Sc2Se2Te, free-standing 2D crystal, -1.5% biaxial strain in its plane by PBE (remark: doubtful) → electron affinity 4.96 eV
ZrMoCN (space group P3m1), -3% uniaxial strain along [0001] by r2SCAN → avg. transverse strain ε_T 1.585 %
cubic pyrochlore Pb2Ta2O7 by PBEsol → E_form -2.31 eV/atom
1T-PtSe2 (space group P-3m1), -1% uniaxial strain along [1-100] by optB88-vdW (remark: doubtful: it relaxed to a cell whose proportions differ from the given one's by over 8%) → volume per atom 21.8 Å³ per atom; vs experiment: unstrained PtSe2 (P-3m1): volume 20.18 Å³/atom (diffraction)